Calculated properties

Q: What does DFT (r2SCAN) give for CaY5S6 (C2/m)?
A: The formation enthalpy is -2.29 eV atom⁻¹.

Q: What does DFT (r2SCAN) give for Sc2TaPt9 (#123)?
A: The bare intraband plasma frequency ħω_p is 3.10 eV, the lowest bare plasma energy over all polarisations is 2.95 eV, the lowest-energy plasmon is 12.42 eV, the solar absorptance at zero transmittance is 44 %, the visible light transmittance of a 10 nm film is 11 % and the width of the hyperbolic frequency range is 0.00 eV.

Task: estimate the r2SCAN+rVV10 result for SrCa8Bi6 (R-3).
Answer: magnitude of e²qQ/h at the Bi site 72.7 MHz and Bi NQR frequency ν_NQR (highest line) 11.4 MHz

Task: estimate the r2SCAN+U+rVV10 result for NiMn5Cl12 (#12).
Answer: saturation magnetization 0.38 T

Q: What does hybrid DFT (HSE06) give for Ba3SrN2F2 (#8)?
A: The calculated E_g is 2.17 eV.

Q: What does DFT (r2SCAN) give for Sc6NiP2 (#189)?
A: The Sc 3d orbital occupancy per atom is 1.9, the Sc 3d-band center vs. E_F (occupied states) is -1.79 eV, the Ni 3d orbital occupancy per atom is 8.8, the Ni 3d-band center vs. E_F (occupied states) is -2.38 eV, the P 3p orbital occupancy per atom is 4.1 and the P 3p-band center vs. E_F (occupied states) is -3.73 eV.

Task: estimate the DFT (r2SCAN) result for ScNi4Zn (F-43m).
Answer: absorption cross section per particle volume (C_abs/V) for a small sphere immersed in water, 400 to 700 nm 20 μm²/μm³ and absorption cross section per particle volume (C_abs/V) for a small sphere immersed in water, 700 to 1350 nm 3.5 μm²/μm³

Task: estimate the DFT (r2SCAN) result for CaRh6Ge3Si (#187).
Answer: real permittivity ε′ at 633 nm 0.45 and imaginary dielectric function ε_2(633 nm) 21

Q: What does r2SCAN+rVV10 give for C8H16Cl6O5Re2 (P-1)?
A: The average Bader volume of Re is 11.0 Å^3, the average Bader volume of H is 6.4 Å^3, the average Bader volume of C is 8.1 Å^3, the average Bader volume of O is 13.6 Å^3 and the average Bader volume of Cl is 29.8 Å^3.

Task: estimate the r2SCAN+U result for ZnMnO3 (#12).
Answer: principal EFG component V_zz at the Zn site 2.57 ×10²¹ V/m², electric field gradient asymmetry η at the zinc nucleus 0.66, magnitude of e²qQ/h at the Zn site 7.59 MHz, Zn NQR frequency ν_NQR (highest line) 2.12 MHz, principal EFG component V_zz at the Mn site -0.64 ×10²¹ V/m² and electric field gradient asymmetry η at the manganese nucleus 0.63

Task: estimate the r2SCAN+rVV10 result for SrCaAu2Bi2 (#164).
Answer: DOS at E_F with SOC 0.04 per eV per atom

Task: estimate the DFT (r2SCAN) result for Na4CeIn3S8 (#166).
Answer: S 3p orbital occupancy per atom 4.8 and S 3p-band center vs. E_F (occupied states) -3.52 eV

Task: estimate the r2SCAN+rVV10 result for Ca2InCl5 (#63).
Answer: effective electron mass in the a direction 0.73 m_e, effective mass of electrons along the crystallographic c axis 1.7 m_e and m_e* along b 5.5 m_e

Task: estimate the r2SCAN+rVV10 result for Rb2HgTiS4 (#70).
Answer: average partial charge on rubidium by Bader partitioning 0.85 e, average partial charge on mercury by Bader partitioning 0.37 e, average partial charge on titanium by Bader partitioning 1.76 e and average partial charge on sulfur by Bader partitioning -0.96 e

Q: What does r2SCAN shifted to the HSE06 gap give for Pb2ZrTiO6 (Pm)?
A: The refractive index n at 44° from [100] (λ = 589 nm) is 2.41, the index of refraction along b at a wavelength of 589 nm is 2.45 and the index of refraction at 589 nm for light polarized 44° from the c-axis is 2.47.
When PbZr0.5Ti0.5O3 (alloy, P4mm) is measured, the refractive index is 2.54 (film, ellipsometry at 633 nm).

Task: estimate the DFT (r2SCAN) result for YSc2S4 (#63).
Answer: ħω_p 2.29 eV, RMS Fermi velocity 3.16 ×10⁵ m/s, product of electrical resistivity ρ and carrier mean free path λ 36.4 ×10⁻¹⁶ Ω m², minimum plasma frequency 1.47 eV, largest principal value of ω_p 3.37 eV and product of bulk resistivity and mean free path (ρ_0λ) along the optimal axis 19.2 ×10⁻¹⁶ Ω m²

Task: estimate the DFT (r2SCAN) result for BaCaSn (#129).
Answer: average partial charge on barium by Bader partitioning 1.19 e, average partial charge on calcium by Bader partitioning 1.29 e and average partial charge on tin by Bader partitioning -2.48 e

Task: estimate the r2SCAN+rVV10 result for C6H5CuN4O2S (P21/c).
Answer: average Bader volume of Cu 13.3 Å^3, average Bader volume of C 9.5 Å^3, average Bader volume of O 15.7 Å^3, average Bader volume of N 13.4 Å^3, average Bader volume of H 4.7 Å^3 and average Bader volume of S 24.3 Å^3

Task: estimate the DFT (r2SCAN) result for ScIr3Si7 (#167).
Answer: Sc 3d orbital occupancy per atom 1.8, Sc 3d-band center vs. E_F (occupied states) -3.55 eV, Ir 5d orbital occupancy per atom 8.0, Ir 5d-band center vs. E_F (occupied states) -4.85 eV, Si 3p orbital occupancy per atom 2.7 and Si 3p-band center vs. E_F (occupied states) -5.62 eV

Q: What does DFT (r2SCAN) give for CaCO3 (Pnma)?
A: The hull distance is 13 meV atom⁻¹, the E_coh is 6.06 eV atom⁻¹ and the ρ is 2.68 g/cm3.
In the lab, CaCO3 (Pnma) shows a density of 2.95 g/cm³ (aragonite, specific gravity). In the lab, CaCO3 (R-3c) shows a cohesive energy of 2849.3 kJ/mol (298.15 K, enthalpy of atomisation at 298 K).

Q: What does DFT (r2SCAN) give for Zr3TlS (#63)?
A: The S 3p orbital occupancy per atom is 4.3 and the S 3p-band center vs. E_F (occupied states) is -6.04 eV.

Q: What does DFT (r2SCAN) give for warwickite-type MgGaO(BO3)?
A: The m_e* along b is 0.36 m_e, the effective mass of electrons along the crystallographic c axis is 0.47 m_e and the effective electron mass in the a direction is 0.50 m_e.

Task: estimate the DFT (r2SCAN) result for SrMgIn2 (#123).
Answer: nearest-neighbour Mg–In distance 3.09 angstrom and nearest-neighbour Sr–In distance 3.51 angstrom

Q: What does r2SCAN+U give for Sr3Fe2Ge3O12 (Ia-3d)?
A: The bulk elastic modulus is 136 GPa.